DFT results

| Crystal | Symmetry | System | Method | Volume [Å³ per atom] | experimental value |
|---|---|---|---|---|---|
| D022 TaAl3 | - | - | DFT (r2SCAN) | 15.7 | volume = 15.75 Å³/atom (293 K, diffraction) |
| orthorhombic MnFe2Ni9 | Cmmm | -0.8% biaxial strain in the (001) plane | MACE-MPA-0 (machine-learned potential) | 11.2 | - |
| α-GeTe | - | +0.8% biaxial strain in the (11-20) plane | DFT (LDA) | 26.4 | unstrained GeTe (Fm-3m): volume = 27.27 Å³/atom (diffraction) |
| ZnAg2Sn | Fm-3m | - | DFT (PBE) | 19.5 | - |
| MgCr2O4 | I41/amd | - | DFT (PBEsol) | 10.2 | volume = 10.31 Å³/atom (diffraction) |
| tetragonal LaCuOS | P4/nmm | - | DFT (PBEsol) | 16.2 | volume = 17.00 Å³/atom (diffraction) |
| orthorhombic Mo3WS8 | Imm2 | - | PBE+D3(BJ) | 17.3 | - |
| tetragonal CaAl2ZrO6 | I-42m | at 5 GPa | PET-OMAD-S (machine-learned potential) | 9.5 | - |
| cubic Sr2OsGeO6 | Fm-3m | - | DFT (r2SCAN) | 11.8 | - |
| monoclinic Fe2OS | C2/m | - | DFT (PBE) | 12.3 | - |
| orthorhombic Pb2ZrSnO6 | Pmm2 | - | SevenNet-0 (machine-learned potential) | 14.7 | - |
| 3R-MoS2 | R3m | +2.25% biaxial strain in the (0001) plane | DFT (LDA) | 17.3 | unstrained MoS2 (R3m): volume = 17.68 Å³/atom (diffraction) |